First-principles data

compound; space group; case; expt.; theory; remark; result
orthorhombic MnFeNiO₄; Imma; at 7.5 GPa; -; DFT-PBEsol; -; total magnetic moment per atom 0.1 Bohr magnetons per atom
GeS; R3m; -; GeS (orthorhombic, Pnma): formation enthalpy = -69 kJ/mol; LAK; doubtful: it includes the strain energy of another functional's geometry; E_form -0.1 eV/atom
cubic GaP; -; -; Poisson's ratio = 0.31 (single crystal), Knoop hardness = 9 GPa, longitudinal speed of sound = 6.32 km/s (298 K), transverse speed of sound = 3.75 km/s, Debye temperature = 446 K (300 K); DFT-PBE; -; "Poisson's ratio (Voigt–Reuss–Hill average) 0.229; Vickers hardness predicted by an empirical model 7.666 GPa; polycrystalline longitudinal elastic wave velocity vl 6.008 km s⁻¹; shear sound speed (polycrystalline) 3.564 km s⁻¹; Debye temperature derived from elastic moduli 426.5 K"
rhombohedral ordered Sn₀.₂₅Si₀.₂₅Ge₀.₅; R3m; +1% biaxial strain in the (0001) plane; -; DFT (LDA); -; mean atomic volume 24 Å³/atom
RbK2MnF5; P4/mbm; -; -; PBE+U; -; "a 7.274 Å; lattice parameter c 6.552 Å"
HfZrO4; I-4m2; +4.5% shear strain between [110] and [001]; -; HSE06+D3(BJ)-ATM; -; calculated electronic band gap 5.7 eV
21R-SiC; R3m; +6.75% shear strain between [0001] and [1-100]; unstrained SiC (α, P63mc): electron mass = 0.6 m_e (averaged effective mass); GFN1-xTB (tight binding); doubtful; conduction-band effective mass 0.63 mₑ
tetragonal ordered Mg₀.₅Zn₀.₅F₂; P-42₁m; +1% biaxial strain in the (001) plane; -; DFT-PBE; -; mean atomic volume 12 Å³/atom
rhombohedral GeZrO₄; R-3m; -; -; DFT-PBEsol; -; conduction-band effective mass 0.46 mₑ
hexagonal La₂O₃; -; -; band gap = 6.0 eV; RPBE+D3; -; calculated electronic band gap 3.9 eV
trigonal ordered Cd₀.₅Zn₀.₅S₀.₅Se₀.₅; P3m1; +3.6% uniaxial strain along [0001], other dimensions held; -; DFT-PBEsol; -; "average nearest-neighbour interatomic distance 2.474 Å; min. S–1NN distance 2.427 Å; distance from S to its farthest first-shell neighbor 2.556 Å"
orthorhombic Ga₄BiAs₂Sb; Pmm2; -; -; DFT-r2SCAN; doubtful; mean density of states in a window of roughly ±0.2 eV centred on EF 0.010 states/eV per atom
SrAl2ZrO6; P4/mmm; -; -; LAK; -; directional harmonic mean hole mass ⟨1/mh*⟩⁻¹ 0.825 mₑ
zinc blende InP; -; -; electron mass = 0.08 m_e (cubic); DFT-PBEsol; -; conduction-band effective mass 0.04 mₑ
tetragonal ordered Hf₀.₅Zr₀.₅N; P4/mmm; +1.6% biaxial strain in the (001) plane; -; DFT-PBE; -; mean atomic volume 12 Å³/atom
cubic NiSi; Fm-3m; -; NiSi (Pnma): volume = 12.09 Å³/atom (diffraction); GFN1-xTB (tight binding); -; mean atomic volume 15 Å³/atom
cadmoselite (CdSe); -; +3% uniaxial strain along [0001]; unstrained CdSe (P63mc): volume = 28.05 Å³/atom (diffraction); optB88-vdW; -; mean atomic volume 30 Å³/atom
trigonal CuCdInO₃; P3m1; at 20 GPa; -; DFT-r2SCAN; -; mean atomic volume 11 Å³/atom
orthorhombic Sc₃Al₂GaN₆; Pmm2; -; -; DFT-PBEsol; -; calculated minimum vertical band gap 0.839 eV
thortveitite-type In₂Ge₂O₇; -; -0.8% uniaxial strain along [100]; unstrained In2Ge2O7 (C2/m): volume = 12.54 Å³/atom (diffraction); PET-OMat-S (machine-learned potential); -; mean atomic volume 13 Å³/atom
orthorhombic LuNbO₄; Cmmm; on the lattice of LaNbO4; -; DFT-PBE; -; directional harmonic mean hole mass ⟨1/mh*⟩⁻¹ 3.820 mₑ
rhombohedral ordered RuGe₀.₂₅Si₀.₇₅; R3; +3% biaxial strain in the (11-20) plane; -; HSEsol; doubtful: the step to a band edge, which was taken from another method's bands, may not hold here; calculated electronic band gap 0.5 eV
hexagonal PdNiP; P-62m; -; -; DFT-PBEsol; -; "a 5.956 Å; lattice parameter c 3.588 Å; density ρ 8.860 g/cm³; average nearest-neighbour interatomic distance 2.321 Å"
trigonal VSnTiSe₆; P3m1; -; -; DFT-PBE; -; total magnetic moment per atom 0.1 Bohr magnetons per atom